{"compound": "CdK2SiSe4", "space_group": "I-42m, No. 121", "method": "BEEF-vdW", "V/N [Å³/atom]": 29}
{"compound": "epsilon-Ti2N", "system": "-1% (110) biaxial strain", "method": "GFN1-xTB (tight binding)", "V/N [Å³/atom]": 12, "measured": "unstrained Ti2N (P42/mnm): volume = 12.37 Å³/atom (diffraction)"}
{"compound": "ZrGa2Si", "space_group": "P4/mmm", "system": "on the lattice of ZrGa2Al", "method": "r2SCAN", "density of electronic states g(E) within roughly 0.2 eV on either side of the Fermi level [states/eV per atom]": 0.468, "intraband plasma frequency ω_p (isotropic average) [eV]": 7.330, "ab-plane unscreened plasma frequency [eV]": 7.158, "ħω_p,c [eV]": 7.664, "directionally averaged resistivity–mean free path product [10⁻¹⁶ Ω m²]": 8.823, "(ρλ)_ab [10⁻¹⁶ Ω m²]": 9.212}
{"compound": "rock-salt TiC", "space_group": "Fm-3m", "method": "optB88-vdW", "V/N [Å³/atom]": 10, "measured": "volume = 10.13 Å³/atom (diffraction)"}
{"compound": "Al2PSb", "space_group": "R3m, No. 160", "system": "at 4 gigapascals", "method": "r2SCAN", "unit-cell parameter a [Å]": 4.043, "lattice parameter c [Å]": 39.87, "density ρ [g/cc]": 3.649, "mean nearest-neighbor separation [Å]": 2.430, "shortest bond length from P to its first coordination sphere [Å]": 2.335, "longest P–neighbour distance in the first coordination sphere [Å]": 2.427}
{"compound": "ZnSiSb2", "space_group": "I-42d", "system": "-0.5% biaxial strain in the (100) plane", "method": "r2SCAN", "calculated min. direct gap [eV]": 0.973}
{"compound": "Cu4HfSc", "space_group": "P4/mmm, No. 123", "system": "constrained to the ScHfAu4 lattice", "method": "PBEsol", "density of electronic states g(E) within roughly 0.2 eV on either side of the Fermi level [states/eV per atom]": 0.446, "intraband plasma frequency ω_p (isotropic average) [eV]": 3.291, "ab-plane unscreened plasma frequency [eV]": 3.718, "directionally averaged resistivity–mean free path product [10⁻¹⁶ Ω m²]": 21.10, "(ρλ)_ab [10⁻¹⁶ Ω m²]": 16.06}
{"compound": "CuAgZn", "space_group": "P3m1, No. 156", "method": "PBEsol", "Debye characteristic temperature from elastic data [K]": 280.4}
{"compound": "Ga2InAlN2As2", "space_group": "Pm, No. 6", "system": "under biaxial strain of +4.5% in the (001) plane, other dimensions fixed", "method": "PBEsol", "density of electronic states g(E) within roughly 0.2 eV on either side of the Fermi level [states/eV per atom]": 0.030, "E_strain [meV atom⁻¹]": 49.04, "average in-plane stress (σ_xx + σ_yy)/2 (tensile > 0) [GPa]": 9.209}
{"compound": "TiZr3C", "space_group": "Pm-3m, No. 221", "method": "PBEsol", "ΔE_f [eV atom⁻¹]": -0.2}
{"compound": "PdTa2S4Se2", "space_group": "C2/m", "method": "r2SCAN", "density of electronic states g(E) within roughly 0.4 eV on either side of the Fermi level [states/eV per atom]": 0.144}
{"compound": "GaNbF6", "space_group": "R-3, No. 148", "method": "PBEsol", "lowest Γ-point phonon frequency excluding acoustic modes (imaginary reported as negative) [1/cm]": 11.66, "⟨ε_∞⟩": 2.240, "n_∞ (orientational average)": 1.497, "optical anisotropy Δn (n_e − n_o)": 0.003}